LiSbO3 in R-3 | PBEsol | density 5.154 g/cm3 | average nearest-neighbor distance 2.004 Å | lattice constant a 5.225 Å | length of lattice vector c 14.45 Å | mean bond length between the Li site and its 6 nearest neighbours 2.241 Å [expt.: c = 14.57 Å (powder)]
ordered Na0.5Li0.5TaSe3 in R3 | LDA (remark: doubtful) | effective mass of electrons 0.27 mₑ
In2O3 in P-3m1 | GW (G0W0 from PBE) | calculated bandgap energy 1.43 eV [expt.: In2O3 (bixbyite): band gap = 2.9 eV (direct, dipole-forbidden)]
rock-salt InN in Fm-3m | PBE+D3 (remark: without LO-TO splitting) | top zone-centre optical mode 264 cm^-1 [expt.: InN (F-43m): highest zone-centre phonon = 457 cm⁻¹ (film, Raman scattering)]
ordered Sn0.5Ge2.5V2 in I-4 | AM05 | calculated bandgap energy 0.00 eV
BiSbSe3 in C2 | LDA | volume per atom 26.6 Å3/atom
La2S2Te in I4/mmm, under 2 GPa | PBEsol (remark: doubtful) | direction-averaged optical dielectric constant 9.910 | mean long-wavelength refractive index 3.148
half-Heusler ZrPdSn, +1.5% (111) biaxial strain, out-of-plane dimension fixed | GW (G0W0 from PBE) | calculated bandgap energy 0.59 eV